Simulation summary

ZrCo3B2 (R-3m) by PBE => cell volume per atom 10 A^3/atom [experiment: ZrCo3B2 (P6/mmm): volume 10.39 Å³/atom (diffraction)]
LiNdS2 (P4/nmm) by HSE06 (remark: 4f levels left out) => calculated direct gap E_g^dir 0.74 eV
Fe2AlO4 (Imma) by r²SCAN+U => net magnetization 0.0 μB per atom
Rb4BiO3I (P3m1) by r²SCANh => calculated bandgap energy 3.9 eV
FeRu3Ir4 (Cmmm) by PBE => enthalpy of formation 0.0 eV per atom
BaFe2O3S (P-31m) by PBE => net magnetization 0.0 μB per atom
Ni4MnO5 (I4/mmm) by r²SCAN+U => D_calc 6.45 g/cm³, E_compound − E_competing phases 22 meV atom⁻¹
CsZnMoF6 (Imma) by PBE => net magnetization 0.0 μB per atom
PdHfF6 (R-3) by r2SCAN => D_calc 5.44 g/cm³, E_compound − E_competing phases 35 meV atom⁻¹, cohesive energy E_c 5.01 eV per atom
ZrNiAl-type LaPdSn by PBE => net magnetization 0.0 μB per atom
RePd7 (Fm-3m) by r2SCAN => compression modulus 210 GPa
Cs2MgH4 (I4/mmm) by G0W0@r²SCAN, before the exciton => calculated fundamental gap from G0W0 without electron–hole interaction 5.18 eV